{"formula": "HfOS", "sg": "P213", "xc": "PBE0@PBE", "calculated direct gap Eg,dir [eV]": 5.571}
{"formula": "tetragonal SiS2", "sg": "I-42d", "case": "(110) surface, 17.1 Å film", "xc": "DFT (r2SCAN)", "calculated direct gap Eg,dir [eV]": 2.867}
{"formula": "Al2InGa3Sb6", "sg": "Cm", "xc": "DFT (PBEsol)", "remark": "doubtful: the gap is so narrow that the bands may be crossed or inverted", "calculated direct gap Eg,dir [eV]": 0.029}
{"formula": "Ta2O5(010)", "sg": "Cmmm", "case": "film thickness 13.0 Å", "experiment": "bulk Ta2O5 (Amm2): band gap 4.0 eV (powder, diffuse reflectance)", "xc": "HSE06@PBE", "calculated direct gap Eg,dir [eV]": 3.858}